{"formula": "bct Sn", "sg": "I4/mmm, tetragonal", "xc": "PBEsol", "single-crystal elastic constant C13 [GPa]": 52.89, "single-crystal elastic constant C33 [GPa]": 78.16, "single-crystal elastic constant C44 [GPa]": 13.88, "isotropic Poisson ratio (VRH)": 0.390, "isotropic aggregate VP [km s⁻¹]": 3.129, "transverse wave speed cT in a polycrystalline solid [km s⁻¹]": 1.328, "measured": "Sn (I41/amd): longitudinal speed of sound = 3320 m/s, or 3.32 km/s (298 K, rolled), transverse speed of sound = 1.7 km/s (isotropic); Sn (beta (white tin), I41/amd): Poisson's ratio = 0.33"}
{"formula": "Mg2Cd2SeTe3", "sg": "R3m, rhombohedral", "xc": "PBE", "single-crystal elastic constant C13 [GPa]": 24.54, "single-crystal elastic constant C33 [GPa]": 61.51, "single-crystal elastic constant C44 [GPa]": 11.32, "isotropic Poisson ratio (VRH)": 0.340, "isotropic aggregate VP [km s⁻¹]": 3.453, "transverse wave speed cT in a polycrystalline solid [km s⁻¹]": 1.699}
{"formula": "cinnabar (HgS)", "sg": "P3221", "xc": "PBE+D3(BJ)", "single-crystal elastic constant C13 [GPa]": 15.53, "single-crystal elastic constant C33 [GPa]": 47.74, "single-crystal elastic constant C44 [GPa]": 19.07, "isotropic Poisson ratio (VRH)": 0.238, "measured": "C13 = 8.66 GPa (cinnabar, single crystal), C33 = 48.6 GPa (α, 300 K), C44 = 21.4 GPa (cinnabar, single crystal)"}
{"formula": "CsRbH2", "sg": "P4/mmm, tetragonal", "xc": "r2SCAN", "single-crystal elastic constant C13 [GPa]": -1.40, "single-crystal elastic constant C33 [GPa]": 45.98, "single-crystal elastic constant C44 [GPa]": 4.92, "isotropic Poisson ratio (VRH)": 0.217, "isotropic aggregate VP [km s⁻¹]": 2.805, "transverse wave speed cT in a polycrystalline solid [km s⁻¹]": 1.687}
{"formula": "CaAl2HfO6", "sg": "P4/mmm, tetragonal", "xc": "r²SCAN+rVV10", "single-crystal elastic constant C13 [GPa]": 122.5, "single-crystal elastic constant C33 [GPa]": 416.6, "single-crystal elastic constant C44 [GPa]": 154.8, "isotropic Poisson ratio (VRH)": 0.223, "isotropic aggregate VP [km s⁻¹]": 8.185, "transverse wave speed cT in a polycrystalline solid [km s⁻¹]": 4.886}
{"formula": "HfSiC2", "sg": "P3m1, trigonal", "xc": "PBEsol", "single-crystal elastic constant C13 [GPa]": 107.0, "single-crystal elastic constant C33 [GPa]": 344.8, "single-crystal elastic constant C44 [GPa]": 5.83, "isotropic Poisson ratio (VRH)": 0.397}
{"formula": "SnSiC2", "sg": "P3m1, trigonal", "xc": "PBEsol", "single-crystal elastic constant C13 [GPa]": 62.21, "single-crystal elastic constant C33 [GPa]": 416.6, "single-crystal elastic constant C44 [GPa]": 93.93}
{"formula": "Sn2NCl", "sg": "R-3m", "xc": "LDA", "single-crystal elastic constant C13 [GPa]": 63.37, "single-crystal elastic constant C33 [GPa]": 159.7, "single-crystal elastic constant C44 [GPa]": 28.74, "isotropic Poisson ratio (VRH)": 0.360, "isotropic aggregate VP [km s⁻¹]": 3.937, "transverse wave speed cT in a polycrystalline solid [km s⁻¹]": 1.841}
{"formula": "Zn6SSe5", "sg": "R3, rhombohedral", "xc": "PBEsol", "single-crystal elastic constant C13 [GPa]": 38.90, "single-crystal elastic constant C33 [GPa]": 127.8, "single-crystal elastic constant C44 [GPa]": 24.25, "isotropic Poisson ratio (VRH)": 0.310, "isotropic aggregate VP [km s⁻¹]": 4.504, "transverse wave speed cT in a polycrystalline solid [km s⁻¹]": 2.363}
{"formula": "NbTaSi2", "sg": "P4/mmm, tetragonal", "xc": "r2SCAN", "single-crystal elastic constant C13 [GPa]": 50.82, "single-crystal elastic constant C33 [GPa]": 383.8, "single-crystal elastic constant C44 [GPa]": 39.45, "isotropic Poisson ratio (VRH)": 0.303, "isotropic aggregate VP [km s⁻¹]": 5.668, "transverse wave speed cT in a polycrystalline solid [km s⁻¹]": 3.011}
{"formula": "CdHgI4", "sg": "P-4m2, tetragonal", "xc": "PBE+D3(BJ)", "single-crystal elastic constant C13 [GPa]": 10.63, "single-crystal elastic constant C33 [GPa]": 15.16, "single-crystal elastic constant C44 [GPa]": 6.90, "isotropic Poisson ratio (VRH)": 0.322}
{"formula": "Al3P2As", "sg": "P3m1, trigonal", "xc": "PBE", "single-crystal elastic constant C13 [GPa]": 38.81, "single-crystal elastic constant C33 [GPa]": 154.2, "single-crystal elastic constant C44 [GPa]": 39.33, "isotropic Poisson ratio (VRH)": 0.258, "Vickers hardness predicted by an empirical model [GPa]": 6.730, "isotropic aggregate VP [km s⁻¹]": 7.017}
{"formula": "In2F", "sg": "P-3m1", "xc": "PBEsol", "single-crystal elastic constant C13 [GPa]": 29.91, "single-crystal elastic constant C33 [GPa]": 81.36, "single-crystal elastic constant C44 [GPa]": 4.49, "isotropic Poisson ratio (VRH)": 0.410, "isotropic aggregate VP [km s⁻¹]": 2.909, "transverse wave speed cT in a polycrystalline solid [km s⁻¹]": 1.133}
{"formula": "1T-PtSe2", "sg": "P-3m1, trigonal", "xc": "vdW-DF-cx", "single-crystal elastic constant C13 [GPa]": 41.24, "single-crystal elastic constant C33 [GPa]": 42.93, "single-crystal elastic constant C44 [GPa]": 33.84, "isotropic Poisson ratio (VRH)": 0.265, "measured": "PtSe2 (layered, P-3m1): C33 = 31.8 GPa (film, low-frequency Raman and coherent phonon spectroscopy)"}
{"formula": "In2PAs", "sg": "P3m1, trigonal", "xc": "LDA", "remark": "doubtful", "single-crystal elastic constant C13 [GPa]": 35.63, "single-crystal elastic constant C33 [GPa]": 115.3, "single-crystal elastic constant C44 [GPa]": 25.49}
{"formula": "AlBNAs", "sg": "P-6m2, hexagonal", "xc": "rVV10", "remark": "doubtful: it relaxed to a cell whose proportions differ from the given one's by over 8%", "single-crystal elastic constant C13 [GPa]": 1.52, "single-crystal elastic constant C33 [GPa]": 25.68, "single-crystal elastic constant C44 [GPa]": 6.24, "isotropic Poisson ratio (VRH)": 0.248}
{"formula": "BeZnS2", "sg": "P3m1, trigonal", "xc": "PBE", "single-crystal elastic constant C13 [GPa]": 39.91, "single-crystal elastic constant C33 [GPa]": 179.4, "single-crystal elastic constant C44 [GPa]": 37.36}
{"formula": "Li2TaNbO6", "sg": "R-3, rhombohedral", "xc": "PBE", "single-crystal elastic constant C13 [GPa]": 97.88, "single-crystal elastic constant C33 [GPa]": 275.5, "single-crystal elastic constant C44 [GPa]": 110.9, "isotropic Poisson ratio (VRH)": 0.220, "isotropic aggregate VP [km s⁻¹]": 6.840, "transverse wave speed cT in a polycrystalline solid [km s⁻¹]": 4.097}
{"formula": "K3Cl2I", "sg": "P-6m2, hexagonal", "xc": "LDA", "single-crystal elastic constant C13 [GPa]": 13.95, "single-crystal elastic constant C33 [GPa]": 42.09, "single-crystal elastic constant C44 [GPa]": 12.34}
{"formula": "InAl3O6", "sg": "R3", "xc": "PBEsol", "single-crystal elastic constant C13 [GPa]": 111.7, "single-crystal elastic constant C33 [GPa]": 354.7, "single-crystal elastic constant C44 [GPa]": 105.1, "isotropic Poisson ratio (VRH)": 0.269, "isotropic aggregate VP [km s⁻¹]": 8.501, "transverse wave speed cT in a polycrystalline solid [km s⁻¹]": 4.776}
{"formula": "In", "sg": "I4/mmm, tetragonal", "xc": "PBE+D3", "single-crystal elastic constant C13 [GPa]": 36.88, "single-crystal elastic constant C33 [GPa]": 43.14, "single-crystal elastic constant C44 [GPa]": 10.24, "isotropic Poisson ratio (VRH)": 0.444, "isotropic aggregate VP [km s⁻¹]": 2.518, "transverse wave speed cT in a polycrystalline solid [km s⁻¹]": 0.802, "measured": "C13 = 40.5 GPa (single crystal, 293 K), C33 = 44.9 GPa (tetragonal, single crystal), C44 = 6.46 GPa (single crystal), Poisson's ratio = 0.46 (298 K), longitudinal speed of sound = 2460 m/s (A6 (tetragonal)), transverse speed of sound = 710 m/s (A6 (tetragonal))"}
{"formula": "Sn3PtS8", "sg": "R-3m, rhombohedral", "xc": "PBE", "single-crystal elastic constant C13 [GPa]": 19.45, "single-crystal elastic constant C33 [GPa]": 97.40, "single-crystal elastic constant C44 [GPa]": 25.18}
{"formula": "YAlN2", "sg": "R-3m, rhombohedral", "xc": "PBEsol", "single-crystal elastic constant C13 [GPa]": 97.38, "single-crystal elastic constant C33 [GPa]": 419.3, "single-crystal elastic constant C44 [GPa]": 107.8, "isotropic Poisson ratio (VRH)": 0.282, "isotropic aggregate VP [km s⁻¹]": 7.929, "transverse wave speed cT in a polycrystalline solid [km s⁻¹]": 4.366}
{"formula": "Sr2HfSnO6", "sg": "P4/m, tetragonal", "xc": "PBE", "single-crystal elastic constant C13 [GPa]": 92.09, "single-crystal elastic constant C33 [GPa]": 308.5, "single-crystal elastic constant C44 [GPa]": 90.13, "isotropic Poisson ratio (VRH)": 0.245, "isotropic aggregate VP [km s⁻¹]": 6.291, "transverse wave speed cT in a polycrystalline solid [km s⁻¹]": 3.656}
{"formula": "ThCu2", "sg": "P6/mmm", "xc": "PBEsol", "single-crystal elastic constant C13 [GPa]": 78.97, "single-crystal elastic constant C33 [GPa]": 121.9, "single-crystal elastic constant C44 [GPa]": 36.39, "isotropic Poisson ratio (VRH)": 0.342, "isotropic aggregate VP [km s⁻¹]": 3.825, "transverse wave speed cT in a polycrystalline solid [km s⁻¹]": 1.873}
{"formula": "VWN2", "sg": "P-3m1, trigonal", "xc": "PBEsol", "single-crystal elastic constant C13 [GPa]": 204.5, "single-crystal elastic constant C33 [GPa]": 867.3, "single-crystal elastic constant C44 [GPa]": 289.4, "isotropic Poisson ratio (VRH)": 0.234, "isotropic aggregate VP [km s⁻¹]": 7.730, "transverse wave speed cT in a polycrystalline solid [km s⁻¹]": 4.553}
{"formula": "ZrTiN2", "sg": "P4/mmm, tetragonal", "xc": "r2SCAN", "single-crystal elastic constant C13 [GPa]": 125.8, "single-crystal elastic constant C33 [GPa]": 573.6, "single-crystal elastic constant C44 [GPa]": 143.3, "isotropic Poisson ratio (VRH)": 0.240, "isotropic aggregate VP [km s⁻¹]": 8.867, "transverse wave speed cT in a polycrystalline solid [km s⁻¹]": 5.187}
{"formula": "RhCuAl2", "sg": "P4/mmm", "xc": "PBEsol", "single-crystal elastic constant C13 [GPa]": 141.6, "single-crystal elastic constant C33 [GPa]": 201.7, "single-crystal elastic constant C44 [GPa]": 108.1, "isotropic Poisson ratio (VRH)": 0.312, "isotropic aggregate VP [km s⁻¹]": 6.091, "transverse wave speed cT in a polycrystalline solid [km s⁻¹]": 3.182}
{"formula": "B2NP", "sg": "P3m1, trigonal", "xc": "PBE", "single-crystal elastic constant C13 [GPa]": 55.30, "single-crystal elastic constant C33 [GPa]": 642.2, "single-crystal elastic constant C44 [GPa]": 166.7}
{"formula": "Al2PAs", "sg": "R3m, rhombohedral", "xc": "PBEsol", "single-crystal elastic constant C13 [GPa]": 42.19, "single-crystal elastic constant C33 [GPa]": 153.4, "single-crystal elastic constant C44 [GPa]": 37.42, "isotropic Poisson ratio (VRH)": 0.273, "Vickers hardness predicted by an empirical model [GPa]": 6.414, "isotropic aggregate VP [km s⁻¹]": 6.659}
{"formula": "TaInS2", "sg": "P-6m2", "xc": "PBE", "single-crystal elastic constant C13 [GPa]": 6.12, "single-crystal elastic constant C33 [GPa]": 104.5, "single-crystal elastic constant C44 [GPa]": 8.34, "isotropic Poisson ratio (VRH)": 0.288}
{"formula": "B5P3As2", "sg": "R3m", "xc": "GFN1-xTB (tight binding)", "single-crystal elastic constant C13 [GPa]": 55.75, "single-crystal elastic constant C33 [GPa]": 367.9, "single-crystal elastic constant C44 [GPa]": 121.3, "isotropic Poisson ratio (VRH)": 0.174, "Vickers hardness predicted by an empirical model [GPa]": 20.13, "isotropic aggregate VP [km s⁻¹]": 9.219}